SmScO3 (Pnma) by BLYP → elastic stiffness coefficient c33 270 GPa, elastic stiffness coefficient c44 78.7 GPa, elastic stiffness coefficient c66 95.6 GPa
spessartine garnet Al2Mn3O12Si3 by revPBE+D3 (remark: D3 may have made this false) → G (polycrystalline average) 86.0 GPa, tensile modulus (isotropic) 220 GPa, ν (polycrystalline) 0.279, elastic stiffness coefficient c11 285 GPa, elastic stiffness coefficient c12 106 GPa, elastic stiffness coefficient c13 106 GPa [expt.: shear modulus = 93.35 GPa (garnet, single crystal, 298 K, Hill average of single-crystal constants, resonance), Poisson's ratio = 0.274 (garnet, single crystal, 298 K, Hill average of single-crystal constants, resonance), C11 = 309.5 GPa (spessartite, garnet, single crystal, 298 K, 95 mol% spessartite), C12 = 113.5 GPa (spessartite, garnet, single crystal, 298 K, 95 mol% spessartite)]
alpha-NbO2 (I4_1/a, No. 88) by r2SCAN+rVV10 → G (polycrystalline average) 90.6 GPa, tensile modulus (isotropic) 242 GPa, ν (polycrystalline) 0.334, elastic stiffness coefficient c11 408 GPa, elastic stiffness coefficient c12 123 GPa, elastic stiffness coefficient c13 182 GPa [expt.: shear modulus = 97.19 GPa (tetragonal, 296 K, Hill average from single-crystal constants, ultrasonic pulse), Poisson's ratio = 0.318 (tetragonal, 298 K, Hill average from single-crystal constants, ultrasonic pulse), C11 = 433 GPa (low-temperature phase (distorted rutile), single crystal, low temperature), C12 = 93 GPa (single crystal, 293 K), C13 = 173 GPa (295 K, ultrasonic velocities)]
omeiite (OsAs2) (Pnnm) by rev-vdW-DF2 → unit-cell parameter a 5.453 Å, cell length b 6.232 Å, length of lattice vector c 3.039 Å [expt.: a = 5.406, b = 6.175, c = 2.994 Å (298 K, diffraction, on the paper's own axes)]
CuP2 (P2_1/c, No. 14), geometry optimized with r2SCAN by r2SCAN0 → theoretical energy gap 2.32 eV [expt.: band gap = 1.51 eV (optical absorption edge at room temperature)]
Ca10Ge16B6O51 (Pba2) by BLYP → ΔHf -2.24 eV per atom
Ni2P (P-62m) by vdW-DF2 → unit-cell parameter a 6.035 Å, length of lattice vector c 3.516 Å [expt.: a = 5.893, c = 3.402 Å (powder X-ray diffraction)]
Fe2O4Yb (R-3m, No. 166) by vdW-DF2 → theoretical energy gap 0.00 eV [expt.: Fe2O4Yb (R-3m): optical gap = 0.1 eV (approximate, linear extrapolation of absorption coefficient, ~50 nm film on YSZ (111), optical absorption edge extrapolation)]
MnSn2 (I4/mcm, No. 140) by PBE0 → magnetic moment 1.25 μ_B/atom
L12 FeNi3 (Pm-3m, No. 221) by BEEF-vdW → ΔHf -0.10 eV per atom
Cs2Ge3Te8Zn (P2_12_12_1, No. 19) by LDA → mean atomic volume 33.2 Å3/atom [expt.: volume = 35.86 Å³/atom (293 K, diffraction)]
Ba2O6TaY (Fm-3m, No. 225) by LDA → unit-cell parameter a 8.341 Å [expt.: a = 8.435 Å (diffraction)]
chalcopyrite As2SiZn (I-42d, No. 122) by PBEsol → mean atomic volume 21.3 Å3/atom
KS4SiYb (P2_1, No. 4) by r2SCAN0 → theoretical energy gap 3.79 eV [expt.: KS4SiYb (monoclinic): band gap = 2.34 eV (single crystal)]
inyoite (CaB3O3(OH)5·4H2O) by AM05 (remark: it relaxed far from the starting structure) → theoretical energy gap 5.54 eV
L21 GaNi2Ti by RPBE → unit-cell parameter a 5.946 Å [expt.: a = 5.88 Å (diffraction)]